Computed values

Ac2SnTe (I41/amd) by r2SCAN+rVV10 => mean atomic volume 38.8 Å³ per atom
LaTi2N2 (Immm) by r²SCAN => mean atomic volume 15.3 Å³ per atom
Zr2CuSi2 (C2/m) by r²SCAN => mean atomic volume 16.3 Å³ per atom
CrSiTe3 (R-3) by r2SCAN+rVV10 => mean atomic volume 27.9 Å³ per atom
Ta2Mo3Si (P63/mmc) by r2SCAN+rVV10 => mean atomic volume 16.1 Å³ per atom
Sc2SbO (Pmmn) by r²SCAN => mean atomic volume 18.0 Å³ per atom
UPt2Ga (Pnma) by r²SCAN => mean atomic volume 18.7 Å³ per atom
MgAuSb (F-43m) by r²SCAN => mean atomic volume 22.6 Å³ per atom
Sr7Al16SnSi16O64 (P-3) by r²SCAN => mean atomic volume 13.7 Å³ per atom
NiAs-type AlP (P63/mmc) by r²SCAN => mean atomic volume 16.0 Å³ per atom
ordered In0.5Al0.5Te (I4/mcm) by r2SCAN+rVV10 => mean atomic volume 30.3 Å³ per atom
Mg4FeO5 (C2/m) by r2SCAN+U+rVV10 => mean atomic volume 9.4 Å³ per atom
I-Cu2WS4 (I-42m) by r2SCAN+rVV10 => mean atomic volume 21.0 Å³ per atom
Sc11Pt4Al9 (Cmmm) by r²SCAN => mean atomic volume 19.0 Å³ per atom
BaCu9Si4 (I4/mcm) by r²SCAN => mean atomic volume 13.8 Å³ per atom; vs lab value: volume = 14.08 Å³/atom (diffraction)
Sb2Te3 (R-3m) by HSE06+D3 => mean atomic volume 30.4 Å³ per atom; vs lab value: volume = 31.97 Å³/atom (302 K, diffraction)
KVO3 (Pbcm) by r2SCAN+rVV10 => mean atomic volume 15.2 Å³ per atom; vs lab value: volume = 15.87 Å³/atom (diffraction)
stannite-type Cu2ZnSiTe4 by HSEsol => mean atomic volume 25.9 Å³ per atom
LiIn(CN2)2 (Pbcn) by r2SCANh => mean atomic volume 11.8 Å³ per atom
Na2Mn2C12O12·2H2O (P21/c) by r²SCAN => mean atomic volume 11.1 Å³ per atom
Ti2AlGe3 (Amm2) by r²SCAN => mean atomic volume 15.8 Å³ per atom
K2PtC2 (P-3m1) by r2SCAN+rVV10 => mean atomic volume 23.2 Å³ per atom
CuNb3O8 (P21/c) by r2SCAN+rVV10 => mean atomic volume 11.4 Å³ per atom; vs lab value: volume = 11.67 Å³/atom (diffraction)
Rb2HgSe2 (Pbam) by r2SCAN+rVV10 => mean atomic volume 35.5 Å³ per atom
Rb2ZrO3 (Pnma) by r2SCAN+rVV10 => mean atomic volume 19.2 Å³ per atom
AgGe2Si21O48 (P1) by r²SCAN => mean atomic volume 12.7 Å³ per atom
Mn3ClF5 (Cmmm) by r2SCAN+U => mean atomic volume 14.4 Å³ per atom
Ca2Au2Bi (Cmmm) by r2SCAN+rVV10 => mean atomic volume 24.8 Å³ per atom
Nd3WO6(BO3) (P63) by r²SCAN => mean atomic volume 13.0 Å³ per atom
MgAg6Al3 (P21/m) by r²SCAN => mean atomic volume 16.7 Å³ per atom
Ruddlesden-Popper Sr3Cr2O7 (I4/mmm) by r2SCAN+U => mean atomic volume 12.3 Å³ per atom
InAlN2 (Pna21) by r²SCAN => mean atomic volume 12.7 Å³ per atom